compound & symmetry & method & atomic volume [Å³ per atom] & lab value \\
\hline
chalcopyrite copper indium sulfide & No. 122 & MACE-MPA-0+D3(BJ) (machine-learned potential) & 21.1 & volume 21.04 Å³/atom (diffraction) \\